| compound | symmetry | case | functional | remark | calculated E$_g$^dir [eV] | lab value |
|---|---|---|---|---|---|---|
| CaMn$_2$O$_8$ | P$\bar{3}$m1 | - | DFT-LDA | - | 1.400 | - |
| NaAlPH | P63mc | at 7.5 GPa | r²SCAN0 | - | 4.759 | - |
| KHS | P2$_1$/m | (001) plane strained biaxially by +2.4%, remaining dimensions unchanged | BEEF-vdW | - | 3.245 | - |
| BeZn$_3$Se$_4$ | Pm | +2.4% biaxial strain parallel to (010) | r²SCAN0 | - | 3.587 | - |
| SnZn$_3$Se$_2$Te$_2$ | R3m | - | HISS | - | 1.384 | - |
| SnSi$_5$ | I$\bar{4}$m2 | [001] axis strained by +3%, remaining dimensions unchanged | WC | - | 0.360 | - |
| Pb$_4$GeSe$_2$Te$_3$ | R3m | - | DFT-LDA | - | 0.392 | - |
| Cd$_3$Hg$_2$S$_4$Te | Imm2 | +1.5% biaxial strain parallel to (100) | r²SCAN+SOC | doubtful: the gap is so narrow that the bands may be crossed or inverted | 0.043 | - |
| Cd$_3$Mg$_3$Se$_5$Te | P3m1 | - | GW (G0W0@HSE06) | - | 2.384 | - |
| Ta$_2$O$_5$ | Pmmn | -1.5% axial strain in the [010] direction | HSE06 hybrid DFT | - | 4.586 | unstrained Ta2O5 (Amm2): band gap 4.0 eV (powder, diffuse reflectance) |
| Sc3AlN4 | Cmmm | -0.5% biaxial strain in the (001) plane | M05-2X | - | 4.131 | - |
| ZrS3 | P21/m | -3% uniaxial strain along [010] | r²SCAN+D3(BJ) | - | 1.267 | unstrained ZrS3 (ZrSe3 type, P21/m): smallest direct gap 2.57 eV (single crystal, E perpendicular to b, optical absorption) |
| Sr2SH2 | P-3m1 | on the lattice of Ba2SH2 | r²SCANh | - | 4.165 | - |
| ZrAuIn | F-43m | -2.25% biaxial strain in the (111) plane, other dimensions held | HSE06 hybrid DFT | - | 0.829 | - |
| AgCuAl$_2$O$_4$ | P$\bar{6}$m2 | - | HSE06 hybrid DFT | - | 3.579 | - |
| InSiTe$_2$S | C2 | at 1 gigapascals | TASK | - | 1.506 | - |